Computed values

According to DFT (PBEsol), Mg6ZnO7 (space group R-3m, #166) (under an applied pressure of 4 GPa) (remark: without LO-TO splitting) has a highest Γ-point phonon frequency of 699 cm-1. According to HSEsol, W2IrRu (space group P4/mmm) (remark: without LO-TO splitting) has a highest Γ-point phonon frequency of 225 cm-1. According to DFT (PBEsol), beta-WP2 ((100) plane strained biaxially by +1%) (remark: without LO-TO splitting) has a highest Γ-point phonon frequency of 522 cm-1. Experiment gives unstrained WP2 (Cmc21) a highest zone-centre phonon of 550 cm⁻¹ (single crystal, Raman scattering). At the hybrid DFT (HSE06) level, Sc2RhPt (space group P4/mmm) (remark: without LO-TO splitting) shows a highest Γ-point phonon frequency of 319 cm-1. According to DFT (r2SCAN), Mg2HgZn5Se8 (space group P3m1, #156) (with the lattice vectors of Mg2HgZn5S8) (remark: without LO-TO splitting) has a highest Γ-point phonon frequency of 406 cm-1. At the DFT (PBEsol) level, AlPS3Se (space group P1, #1) (remark: without LO-TO splitting) shows a highest Γ-point phonon frequency of 533 cm-1. According to DFT (r2SCAN), Pb2SSe (space group I4_1/amd, #141) (under an applied pressure of 1 GPa) (remark: without LO-TO splitting) has a highest Γ-point phonon frequency of 180 cm-1. According to DFT (PBEsol), LiZrIrSn (space group F-43m, #216) (remark: without LO-TO splitting) has a highest Γ-point phonon frequency of 385 cm-1. At the DFT (PBEsol) level, NiCrF6 (space group R-3) (remark: without LO-TO splitting) shows a highest Γ-point phonon frequency of 561 cm-1. At the DFT (PBEsol) level, Cd7S2Se3Te2 (space group R3m, #160) (remark: without LO-TO splitting) shows a highest Γ-point phonon frequency of 278 cm-1. At the PET-OMAD-S (machine-learned potential) level, CsKPdGe2 (space group P-6m2, #187) ((10-10) plane strained biaxially by +1%) (remark: without LO-TO splitting) shows a highest Γ-point phonon frequency of 357 cm-1. At the PET-OMAD-S+D3(BJ) (machine-learned potential) level, Cd5SSe2Te2 (space group R3m, #160) (remark: without LO-TO splitting) shows a highest Γ-point phonon frequency of 285 cm-1. According to PET-OMat-S (machine-learned potential), BaIn5 (space group P6/mmm) (remark: without LO-TO splitting) has a highest Γ-point phonon frequency of 119 cm-1. According to PET-MAD-S 1.6 (machine-learned potential), CoIrGe2 (space group Pmn2_1, #31) (remark: without LO-TO splitting) has a highest Γ-point phonon frequency of 289 cm-1. At the hybrid DFT (HSE06) level, InAl2B2N5 (space group Imm2) (-3% uniaxial strain along [001]) (remark: without LO-TO splitting) shows a highest Γ-point phonon frequency of 980 cm-1. At the DFT (PBEsol) level, Sc3In3Ga2N8 (space group P2/m, #10) (+2.4% (010) biaxial strain, out-of-plane dimension fixed) (remark: without LO-TO splitting) shows a highest Γ-point phonon frequency of 587 cm-1.